C$_6$Cl$_2$N$_2$S$_4$ [P2$_1$/c], external pressure of 4 GPa by HISS -> calculated VBM–CBM gap 1.09 eV
MgBeMn$_2$Te$_4$ [Cm], uniaxially strained by +1.5% along [010] by r²SCAN -> calculated VBM–CBM gap 1.83 eV
chalcopyrite silver indium ditelluride, external pressure of 3 GPa by mTASK -> calculated VBM–CBM gap 1.18 eV [lab value: AgInTe2 (I-42d) at ambient pressure: band gap 0.96 eV]
Ba3FeRuO8 [R3m] by LDA -> calculated VBM–CBM gap 0.00 eV
Na4GaCl5 [C2/m], +2% biaxial strain in the (001) plane, other dimensions held by r²SCAN -> calculated VBM–CBM gap 4.05 eV
C$_{12}$H$_{12}$Br$_4$CuN$_2$ [P$\bar{1}$], external pressure of 2 GPa by PBEsol+DMFT -> calculated VBM–CBM gap 0.00 eV
Ti$_5$Te$_4$ [I4/m], uniaxially strained by -1% along [110] by PBEsol -> calculated VBM–CBM gap 0.00 eV
KMnSb [P4/nmm] by GW (G0W0 from HSE06) -> calculated VBM–CBM gap 1.80 eV